[r2SCAN] WMoSi4 in P4/mmm: shear modulus G = 203 GPa, elastic modulus = 469 GPa
[a fit to the RPA's screening (on r²SCAN's bands)] MgO in Fm-3m: inverse range of the dielectric screening = 1.45 Å⁻¹
[PBEsol] LuHfZnGa3Al10 in P4mm: ρ = 5.61 g/cc, DOS at EF = 0.37 per eV per atom
[r2SCAN] AgBe2AlTe4 (001) in I-42m: surface energy = 0.45 J/m^2
[HSE06] K3SbTe3 in P213: calculated minimum direct band gap = 2.40 eV
[r²SCAN+rVV10] Sr2AgSb (111) in Fm-3m: E_vac − E_VBM = 2.69 eV
[r²SCAN+rVV10] In4As3Te in I-42m: volume per atom = 31.0 Å³ per atom
[r2SCAN] Sr5La2Bi2MgAlO9 in Cmmm: calculated Eg = 0.00 eV
[r2SCAN] PbMg4GeV2O12 in I-42d: shear modulus G = 55 GPa, elastic modulus = 144 GPa
[r2SCAN] spinel CaIn2S4 (210): surface energy = 0.53 J/m^2
[HSE06] Nb2MoO8 in Cmm2: calculated Eg = 2.94 eV
[HSE06] Ta9Ir8AuGa2Si7 in I-4m2: calculated minimum direct band gap = 1.50 eV
[HSE06] rhombohedral CuFeO2: position of the strongest IR peak (HSE06) = 326 cm^-1, HSE06 IIR of the most intense line = 2027 km/mol per formula unit, volume-normalised total infrared band strength at the HSE06 level = 58.95 km/mol per Å³, fraction of the total IR intensity in the strongest line (HSE06) = 75 %, ω_max(Γ) in HSE06 without LO-TO splitting = 697 cm^-1 [experimental value: highest zone-centre phonon = 692 cm⁻¹ (delafossite 3R rhombohedral, single crystal, 300 K, polarized micro-Raman)]
[r²SCAN+rVV10] BaGe2Te3Se2 in Fd-3m: net magnetization = 0.00 μB per atom
[r²SCAN's bands fitted to HSE06's (with spin-orbit coupling)] Ag2HgGeS4 in I-42m, temperature: 900, bands: hse06, carriers: holes, doping: 19: E_CBM − E_VBM of the bands used (HSE06+SOC) = 1.21 eV
[HSE06] ordered CuIn0.5Ga0.5O2 in P-3m1: electron Fermi-surface complexity factor calculated with the HSE06 hybrid functional = 1, HSE06 conduction-band effective mass in the light-mass direction = 0.46 m₀, largest principal electron effective mass (HSE06) = 0.47 m₀, minimum vertical separation between the two lowest conduction bands near the CBM (HSE06) = 1 eV, assured electron Fermi-surface complexity factor Nv*K* at the HSE06 level = 1, assured m*_DOS,e (HSE06) = 0.46 m₀
[r2SCAN] Fe3Co2NiSi2 in R3m: net magnetization = 1.44 μB per atom
[r²SCAN+rVV10] ordered Rb0.5K0.5Te in Pbam: volume per atom = 37.0 Å³ per atom
[Boltzmann equation in PET-MAD, on a structure that the potential relaxed and DFT didn't] ZnGa2SnN4 in I-42m, temperature: 300: relative coherence contribution to the lattice thermal conductivity at 300 K (BTE, machine-learned potential) = 0.14 %, 4ph share of the total scattering rate of heat-carrying phonons at 300 K (phonon BTE with an ML potential) = 4.7 %, Λ50 at 300 K (phonon BTE, MLIP) = 241.6 nm, κph(300 K) along a from Boltzmann transport with a machine-learned force field = 72.62 W m⁻¹ K⁻¹, lattice thermal conductivity along the b axis at 300 K from the Boltzmann transport equation with a machine-learning potential = 72.62 W m⁻¹ K⁻¹, MLIP-based BTE lattice thermal conductivity along c at 300 K = 69.22 W m⁻¹ K⁻¹
[HSE06] HfO2 in Pbcn: calculated Eg = 6.42 eV [experimental value: HfO2 (monoclinic, P21/c): band gap = 5.7 eV]
[r²SCAN+rVV10] YAsO3 in Pna21: formation energy = -2.57 eV/atom
[HSE06] (NO)(CO2)(BF4) in P21/m: calculated minimum direct band gap = 3.93 eV
[HSE06] LiLa3Ti2O9 in P21/c (remark: without LO-TO splitting): highest phonon wavenumber at q = 0 (without LO–TO splitting) = 738 cm^-1
[Boltzmann equation in the hybrid HSE06] CuPdO2 in Pmna, temperature: 300 (remark: without scattering by spins): average lattice thermal conductivity at 300 K (HSE06) = 74.5 W m⁻¹ K⁻¹, lattice thermal conductivity along the least conductive direction at 300 K (BTE, HSE06) = 71.62 W m⁻¹ K⁻¹, ratio of maximum to minimum directional lattice thermal conductivity at 300 K from the Boltzmann transport equation with HSE06 = 1.09
[r2SCAN] La2GaGe2 in C2/m, (112) surface: WF = 3.64 eV
[r2SCAN] CaHf2N3 in P-3m1: plasma energy (minimum over polarisation directions) = 2.95 eV, ratio of the second-largest to the largest principal plasma energy = 1, solar absorptance of a flat surface = 49 %, visible light transmittance of a film 10 nm thick = 86 %, −Re(ε)/Im(ε) at a wavelength of 633 nm = 0.68, R at 633 nm = 36 %
[G0W0 from r²SCAN, with spin-orbit coupling where it matters, averaged at 300 K, over all directions] RuOsP8 in P-31c, start: r²SCAN, carriers: holes: average effective mass of holes in one-shot GW = 0.85 m₀
[Meep, on r²SCAN] Re3H in P-3m1: wire-grid PER at 365 nm = 47.7 dB, optical transmission through the wire-grid polarizer (WGP) at 365 nm = 59 %
[r2SCAN] TiAuTl in F-43m, (110) surface (remark: may be polar): surface energy = 1.11 J/m^2
[r2SCAN] Sc4ZrAu5 in R-3m: ρ = 10.69 g/cc, cohesive energy = 4.67 eV/atom, DOS at EF = 0.669 per eV per atom
[HSE06] Al2GeTe in I-42d, temperature: 300: largest eigenvalue of the κl tensor at 300 K (HSE06 + BTE) = 22.72 W m⁻¹ K⁻¹, mean lattice contribution to the thermal conductivity at 300 K with all elements monoisotopic (Boltzmann equation, HSE06) = 23.54 W m⁻¹ K⁻¹, relative contribution of four-phonon processes to the scattering of heat-carrying modes at 300 K, from the Boltzmann transport equation with HSE06 = 8.5 %, MFP below which phonons contribute 50% of κ_lat at 300 K (HSE06, BTE) = 339.7 nm, aa component of the lattice thermal conductivity tensor at 300 K (phonon Boltzmann equation, DFT-HSE06) = 22.72 W m⁻¹ K⁻¹, κL along b at 300 K (BTE, HSE06) = 22.72 W m⁻¹ K⁻¹
[r²SCAN+U] Ni2(SeO3)Cl2 in Pnma: formation energy = -1.01 eV/atom